Simulation summary

We ran DFT-HSE06 on Na3HfF7 (space group Fmm2) and found that its volume is 14 Å³ per atom. We ran DFT-r2SCAN on EuWC2 (space group Pnma) and found that its volume is 14 Å³ per atom. We ran DFT-r2SCAN on MgNiGa2 (space group Fm-3m) and found that its volume is 14 Å³ per atom. We ran DFT-PBE on KAs4O6Cl (space group P6/mmm) and found that its volume is 19 Å³ per atom. As measured, it has a volume of 17.68 Å³/atom (diffraction). We ran DFT-r2SCAN on Li9Ge2B (space group P6/mmm) and found that its volume is 14 Å³ per atom. When TiCuBe4 (space group Cmmm) is calculated with DFT-r2SCAN, the volume is 10 Å³ per atom. When KTl2MoF6 (space group Fm-3m) is calculated with r2SCAN+U, the volume is 19 Å³ per atom. When KTl2MoF6 (Fm-3m) is measured, the volume is 18.09 Å³/atom (diffraction). When Rb3Gd5O9 (space group P3m1) is calculated with DFT-r2SCAN, the volume is 17 Å³ per atom. When SrCaCo2O5 (space group P1) is calculated with r2SCAN+U, the volume is 13 Å³ per atom. When MgH2 (space group Pa-3) is calculated with DFT-HSE06, the volume is 9 Å³ per atom. Measurements on MgH2 (P42/mnm) find a volume of 10.27 Å³/atom (diffraction). We ran DFT-r2SCAN on TcO(SO4) (space group C2/c) and found that its volume is 12 Å³ per atom. We ran DFT-r2SCAN on Th2ReOs3 (space group R-3m) and found that its volume is 19 Å³ per atom.